First-principles data

compound & space group & system & method & remark & result & measured \\
\hline
tetragonal lead iron niobium oxide (Pb2FeNbO6) & P4/mmm & - & DFT-PBEsol & - & density of states within about 0.2 eV of the Fermi level 0.290 states/eV per atom; spin polarisation near the Fermi level -39.58 %; largest spin moment on one atom 3.147 μB & PbFe0.5Nb0.5O3 (alloy, rhombohedral perovskite, R3): ordered moment = 2.55 μB (polycrystal, for Fe, 4.2 K, neutron diffraction) \\
Heusler SnRh2Mn & - & - & WC & - & density of states within about 0.2 eV of the Fermi level 0.502 states/eV per atom; mean Fermi velocity 4.120 10⁵ m/s; spin polarisation near the Fermi level 9.66 %; largest spin moment on one atom 3.836 μB & - \\
trigonal B3N2As & P3m1 & - & DFT (LDA) & - & density of states within about 0.2 eV of the Fermi level 0.101 states/eV per atom & - \\
HfSnSe4 & - & sheet, +1% uniaxial strain along a shortest lattice vector & DFT-PBE & - & density of states within about 0.2 eV of the Fermi level 0.203 states/eV per atom; uniaxial stress, positive in tension 0.480 N/m & - \\
rhombohedral ordered Hf0.8Zr0.2N & R-3m & at a pressure of 10 GPa & DFT (r2SCAN) & - & density of states within about 0.2 eV of the Fermi level 0.306 states/eV per atom & - \\
LaIrGe3 & I4mm & on the lattice of LaIrSi3 & DFT (r2SCAN) & - & density of states within about 0.2 eV of the Fermi level 0.265 states/eV per atom & - \\
α-WSi2 & - & under uniaxial strain of -3% in the [100] direction & PBE+SOC & - & density of states within about 0.2 eV of the Fermi level 0.113 states/eV per atom & - \\
tetragonal CuSiSb2 & P4/mmm & at a pressure of 2 GPa & rSCAN & - & density of states within about 0.2 eV of the Fermi level 0.470 states/eV per atom & - \\
monoclinic PdFeGeSi & P21 & - & DFT-PBEsol & doubtful & density of states within about 0.2 eV of the Fermi level 0.281 states/eV per atom & - \\
MgCu2ZnO4 & Pm & on the lattice of MgCd2ZnO4 & DFT-PBEsol & - & density of states within about 0.2 eV of the Fermi level 0.686 states/eV per atom; spin polarisation near the Fermi level -33.63 %; largest spin moment on one atom 0.334 μB & - \\
Pt3Ge5S3Se5 & - & 2D slab & r²SCAN+rVV10 & - & density of states within about 0.2 eV of the Fermi level 0.369 states/eV per atom & - \\
monoclinic PdPt3GeSi3 & Pm & - & DFT-PBE & - & density of states within about 0.2 eV of the Fermi level 0.253 states/eV per atom & - \\
monoclinic ordered Si0.5Sn0.5 & Cm & -0.75% equibiaxial strain in (001) & DFT (LDA) & - & density of states within about 0.2 eV of the Fermi level 0.061 states/eV per atom & - \\
TiAl3-type Ga3Ta & - & lattice parameters set to TaAl3 values & DFT-PBEsol & - & density of states within about 0.2 eV of the Fermi level 0.215 states/eV per atom; mean Fermi velocity 3.620 10⁵ m/s; Drude plasma energy (mean over directions) 2.762 eV; Drude plasma energy (in the basal plane) 2.896 eV; Drude plasma energy (along c) 2.473 eV; resistivity times mean free path, ρλ (mean over directions) 32.15 10⁻¹⁶ Ω m² & - \\
Nb2CN & R-3m & +1.5% biaxial strain in the (10-10) plane & MS2 & - & density of states within about 0.2 eV of the Fermi level 0.304 states/eV per atom; mean Fermi velocity 7.341 10⁵ m/s & - \\
Ni2In-type InCu2 & - & at a pressure of 7.5 GPa & DFT-PBEsol & - & density of states within about 0.2 eV of the Fermi level 0.184 states/eV per atom & - \\
orthorhombic Fe-Pt-Pd-Ni compound FePtPdNi & Pmmm & -3.6% (010) biaxial strain, out-of-plane dimension fixed & DFT-PBE & - & density of states within about 0.2 eV of the Fermi level 0.860 states/eV per atom; mean Fermi velocity 3.253 10⁵ m/s; spin polarisation near the Fermi level -52.74 %; largest spin moment on one atom 3.070 μB; energy relative to the unstrained cell 53.89 meV/atom; mean in-plane stress, positive in tension -19.04 GPa & - \\
ScSbS3 & Immm & at 4 GPa & DFT (LDA) & - & density of states within about 0.2 eV of the Fermi level 0.397 states/eV per atom & - \\
orthorhombic VOCl & Pmmn & -1.6% equibiaxial strain in (001) & vdW-DF2 & - & density of states within about 0.2 eV of the Fermi level 0.656 states/eV per atom; spin polarisation near the Fermi level 100 %; largest spin moment on one atom 1.953 μB; energy relative to the unstrained cell 4.843 meV/atom; mean in-plane stress, positive in tension -2.873 GPa & VOCl (Pmmn): ordered moment = 1.3 μB (for V, roughly, at 2 K, by neutron diffraction, on a powder) \\
B2 HfCo & Pm-3m & - & DFT-PBEsol & doubtful & density of states within about 0.2 eV of the Fermi level 0.979 states/eV per atom; spin polarisation near the Fermi level -9.05 % & - \\
Ni2Cu3 & C2/m & +2% biaxial strain in the (001) plane, other dimensions held & DFT-PBE & doubtful & density of states within about 0.2 eV of the Fermi level 0.798 states/eV per atom & - \\
ZrHfP2Br2 & - & 2D slab & DFT-PBE & - & density of states within about 0.2 eV of the Fermi level 0.247 states/eV per atom & - \\
monoclinic zirconium cobalt nickel germanide (ZrCo2NiGe4) & Pm & - & DFT (r2SCAN) & - & density of states within about 0.2 eV of the Fermi level 0.522 states/eV per atom & - \\
PtNi3GeSi3 & Pm & +1.5% biaxial strain in the (001) plane & DFT (r2SCAN) & - & density of states within about 0.2 eV of the Fermi level 0.251 states/eV per atom & - \\